DFT results

GaIn3N3Sb [No. 160] by MACE-MPA-0 (machine-learned potential) → B0 76 GPa
RhIr [No. 59] by MACE-MPA-0 (machine-learned potential) → formation energy from the elements 0.0 eV atom⁻¹
rhombohedral BiBa2SbO6, +1% (0001) biaxial strain by DFT (PBEsol) → frequency of the lowest Γ-point optical mode (negative values denote imaginary frequencies) 50.34 cm^-1, relative permittivity εr (electronic contribution, averaged over directions) 5.548, isotropically averaged refractive index n(λ → ∞) 2.355, ne − no -0.074
PdCo2Mn [No. 99], at p = 3 GPa by DFT (PBEsol) → net magnetization 1.8 μB per atom
Al2PSb [No. 156], +2% (0001) biaxial strain by PET-OMAD-S (machine-learned potential) → frequency of the lowest Γ-point optical mode (negative values denote imaginary frequencies) 67.85 cm^-1
Ag3Ta [No. 187] by MS2 → formation energy from the elements 0.2 eV atom⁻¹
Ni2B [No. 140], at p = 8 GPa by SOGGA → frequency of the lowest Γ-point optical mode (negative values denote imaginary frequencies) 180.5 cm^-1
Sr2As2O2Se3 [No. 12] by AK13 → calculated VBM–CBM gap 1.4 eV
anti-ReO3 Cu3N by PET-OMat-S (machine-learned potential) (remark: without LO-TO splitting) → highest-frequency Γ mode without LO–TO splitting 640 cm^-1; vs measured: Cu3N (cubic anti-ReO3, Pm-3m): highest zone-centre phonon = 629.1 cm⁻¹ (film, FTIR reflectivity and transmissivity)
VH [Cccm] by PET-OMAD-S (machine-learned potential) → frequency of the lowest Γ-point optical mode (negative values denote imaginary frequencies) -161.1 cm^-1
Al3GaIn2As4Sb2 [No. 8] by WC (remark: doubtful: it includes the strain energy of another functional's geometry) → formation energy from the elements -0.2 eV atom⁻¹
MnAu2 [I4/mmm] by HISS → calculated VBM–CBM gap 0.0 eV
Al2ZnO4 spinel, -1.5% biaxial strain in (001), no Poisson relaxation by r2SCAN meta-GGA → calculated VBM–CBM gap 5.0 eV
Cd2KCsP2 [No. 164] by DFT (PBEsol) → C13 10.57 GPa, C33 37.04 GPa, C44 14.26 GPa, Poisson's ratio (Voigt–Reuss–Hill average) 0.237, longitudinal sound speed in the polycrystalline material 3.734 km/s, polycrystalline shear wave velocity 2.193 km/s
NbSnS2Se2 [P-3m1] by DFT-LDA → DOS within ~0.2 eV of EF 0.347 states/eV per atom
NbTiLa2Ge2 [No. 115], -1% (001) biaxial strain by r2SCAN meta-GGA → average volume per atom 23 Å3/atom